Calculated properties

Q: What does DFT (PBEsol) give for RbCdInI$_{4}$Br$_{2}$ (space group C2, no. 5) (biaxially strained by +1.5% in the (001) plane)?
A: The volume per atom is 41.4 Å³/atom.

Q: What does DFT-LDA give for BeO (space group P42/mnm)?
A: The volume per atom is 6.9 Å³/atom.
Experiment gives it a volume of 6.97 Å³/atom (diffraction).

Task: estimate the MACE-MPA-0 (machine-learned potential) result for ordered Hg$_{0.4}$Zn$_{0.6}$S$_{0.4}$Te$_{0.6}$ (space group R3m, no. 160).
Answer: volume per atom 28.7 Å³/atom

Task: estimate the SevenNet-l3i5 (machine-learned potential) result for Ru$_{3}$Cu$_{2}$ (space group R-3m, no. 166).
Answer: volume per atom 13.6 Å³/atom

Task: estimate the r2SCAN+D3(BJ) result for C6H2Br4 (space group P21/c).
Answer: volume per atom 18.1 Å³/atom

Task: estimate the HSE06 hybrid DFT result for Ba$_{2}$OTe (space group P4/nmm, no. 129).
Answer: volume per atom 32.1 Å³/atom
In the lab, it shows a volume of 31.49 Å³/atom (200 K, diffraction).

Q: What does DFT (PBEsol) give for Mn$_{3}$Fe$_{2}$Pt (space group P3m1, no. 156) (remark: not the ground state; doubtful)?
A: The volume per atom is 11.3 Å³/atom.

Q: What does DFT (PBEsol) give for Hf$_{5}$CrCo$_{4}$ (space group P4/mmm, no. 123)?
A: The volume per atom is 15.3 Å³/atom.

Q: What does DFT (PBEsol) give for VWZn (space group P3m1, no. 156)?
A: The volume per atom is 14.1 Å³/atom.

Task: estimate the r2SCAN meta-GGA result for monoclinic CaGe$_{2}$O$_{5}$ (under 8 GPa pressure).
Answer: volume per atom 10.9 Å³/atom
When CaGe2O5 (P1) at ambient pressure is measured, the volume is 11.28 Å³/atom (diffraction).

Task: estimate the SevenNet-l3i5 (machine-learned potential) result for monoclinic niobium ditelluride (space group C2/m, no. 12) (under uniaxial strain of +0.75% in the [010] direction).
Answer: volume per atom 28.7 Å³/atom
As measured, unstrained NbTe2 (C2/m) has a volume of 26.20 Å³/atom (diffraction).

Q: What does PET-OMat-S (machine-learned potential) give for InAl11O17 (space group P63/mmc) (-1% biaxial strain in the (10-10) plane)?
A: The volume per atom is 10.9 Å³/atom.

Task: estimate the DFT (PBEsol) result for Co$_{2}$Pd$_{3}$Ni (space group C2/m, no. 12).
Answer: volume per atom 12.7 Å³/atom

Task: estimate the N12 result for Co$_{2}$Ga$_{2}$Ge (space group P-3m1, no. 164) (biaxially strained by -2% in the (0001) plane).
Answer: volume per atom 12.9 Å³/atom

Task: estimate the DFT (PBEsol) result for TiMo5Ge2 (space group P-4m2) (at 4 GPa).
Answer: volume per atom 14.5 Å³/atom

Task: estimate the PET-OMat-S (machine-learned potential) result for Pt16BiAs (space group C2/m).
Answer: volume per atom 16.2 Å³/atom